Calculated properties

trigonal magnesium zinc oxide (Mg2ZnO3) (P-3m1, No. 164) | PBE | formation energy from the elements -2.25 eV per atom
HfTa2Nb2N5 (I4mm), -0.75% biaxial strain in the (001) plane | PBEsol | mean in-plane stress σ∥ (positive = tensile) -6.543 GPa
Na3AsSe4 (I-43m), on the lattice of Na3PSe4 | PET-OMAD-S (machine-learned potential) | lowest Γ-point phonon frequency excluding acoustic modes (imaginary reported as negative) 60.59 cm⁻¹
scheelite-type yttrium vanadate | RPBE (remark: doubtful) | direction-averaged hole mass mh (harmonic mean) 2.193 m_0
rhombohedral ScGaAlInO6 (R3, No. 146), -1.5% uniaxial strain along [0001] | LDA | volume per atom 10.2 Å^3/atom
trigonal mercury zinc selenide (HgZnSe2) (P3m1, No. 156) | SevenNet-0 (machine-learned potential) | formation energy from the elements -0.44 eV per atom
orthorhombic intermetallic ZrVRe (Imma, No. 74) | r2SCAN | density of states N(E) averaged over approximately EF ± 0.2 eV 0.520 states/eV per atom
CrFeCo4Ge2 (R-3m), -1% biaxial strain in the (0001) plane | PET-OMat-S (machine-learned potential) | ΔE vs. the undeformed cell 2.948 meV atom⁻¹ | mean in-plane stress σ∥ (positive = tensile) -4.022 GPa
rhombohedral intermetallic MgAl (R-3m, No. 166), +1.5% uniaxial strain along [1-100] | PBEsol | a 3.068 Å | unit cell dimension c 14.35 Å | mass density 2.204 g cm⁻³ | average nearest-neighbor distance ⟨dNN⟩ 2.967 Å | smallest first-neighbour distance of magnesium 2.967 Å | first-shell Mg bond distance (max.) 3.068 Å
VMoTe4 (P2/m) | PBEsol | formation energy from the elements -0.21 eV per atom
orthorhombic calcium difluoride (CaF2) (Pmc2_1, No. 26) | HSEsol | calculated Eg (direct) 8.932 eV [experiment: CaF2 (Fm-3m): smallest direct gap 12.1 eV (far-UV reflectance)]
half-Heusler TiPtGe (F-43m) | HSEsol | calculated Eg (direct) 2.499 eV